When S_i in CaCu6O8 (Fm-3m) is calculated with r²SCAN (remark: for that concentration alone, with the framework broken), the binding energy of one added S atom is 0.48 eV.
When YAG (Al5O12Y3) (Ia-3d) is calculated with r²SCAN, the hole self-trapping energy is 0.663 eV and the depth of the self-trapped hole's level is 2.07 eV.
When BCSc (P6_3/mmc) is calculated with r²SCAN+rVV10, the bulk modulus is 234 GPa.
When BS3Y4 (Cmmm) is calculated with r²SCAN+rVV10, the formation energy is -1.9 eV/atom.
We ran HSE06 with spin-orbit coupling where it matters, at 300 K on BeAl2SiN4 (Pc) and found that its density-of-states mass of the electrons in HSE06 is 0.84 mₑ.
When the (001) surface of Zr4BN2 (C2/m) is calculated with r²SCAN, the adsorption energy of whole H2O in r2SCAN is -1.01 eV.
We ran r²SCAN on Ba12V4O19 (P4/m) and found that its volume is 18 Å³/atom.
When the (100) surface of Sc2Mn3Ir (C2/m) is calculated with r²SCAN, the surface energy is 1.9 J/m2.
We ran the study of doping limits (r²SCAN, against HSE06's band edges) on Al2MgTe4 (I-4) and found that its n-type doping limit below the conduction-band bottom is 0.76 eV and its p-type doping limit above the valence-band top is 0.71 eV.
We ran GW (G0W0@r²SCAN) on LuAl3C3 (P63/mmc) (start: r²SCAN) and found that its calculated band gap is 0.8 eV.
We ran r²SCAN on AlCo4Fe (P3m1) and found that its bulk modulus is 187 GPa.
When the (123) surface of Be2SnSiP4 (I-4) is calculated with r²SCAN (remark: may be polar), the surface energy is 1.2 J/m2.
We ran HSE on AlAsSeZn (R3m) and found that its calculated band gap is 2.4 eV.
We ran r²SCAN+rVV10 on Mo2NaO6Sr (P4/mmm) (without spin polarization) and found that its formation energy is -2.5 eV/atom.
When AlB2-type B2Zr is calculated with DFT-LDA, the bulk modulus is 262 GPa. Experiment gives it a bulk modulus of 240.1 GPa (single crystal, 300 K, rectangular parallelepiped resonance).
When AsOYZn (P4/nmm) is calculated with a fit to the RPA's screening (on r²SCAN's bands), the inverse range of the screening is 1.32 Å⁻¹.
We ran r²SCAN on Ta8Os (I4/mmm) and found that its density is 17.29 g/cm³, its energy above competing phases is 12 meV/atom, its cohesive energy is 8.13 eV/atom and its states at Fermi level is 0.88 per eV per atom.
We ran r²SCAN on hexagonal Mn3Sn and found that its largest atomic moment is 3.90 μB, its magnetisation is 0.00 T, its size of the spin polarisation at Fermi level is 0.00 % and its lead of parallel spins over the best other order is -37 meV per magnetic atom. In experiments on it, the ordered moment is 3 μB (hexagonal, AB-stacked breathing kagome, for Mn, neutron diffraction).
We ran r²SCAN+rVV10 on a neutral Se vacancy in Na6Si2Se7 (C2/c) and found that its change of the net moment by a vacancy is 0.00 μB.
When the (110) surface of InGa2AlO6 (C2/c) is calculated with r²SCAN, the ionization potential is 7.0 eV.
When ClHg2Sb3 (C2/c) is calculated with vdW-DF3-opt2, the magnetic moment is 0.0 μB/atom.
We ran r²SCAN+U+rVV10 on a CaFeLaO6W(01-1) slab (P1) (remark: may be polar) and found that its surface energy is 1.3 J/m2.
We ran PET-MAD, by classical dynamics on Ir2NbAl (P4/mmm) (temperature: 1600) and found that its mean linear thermal expansion from 300 K to 1600 K in dynamics under a universal potential is 8.6 10⁻⁶/K.
When Fe7Ni3 (C2/m) is calculated with r²SCAN, the density is 8.17 g/cm³, the energy above competing phases is 39 meV/atom, the cohesive energy is 4.70 eV/atom and the states at Fermi level is 0.68 per eV per atom.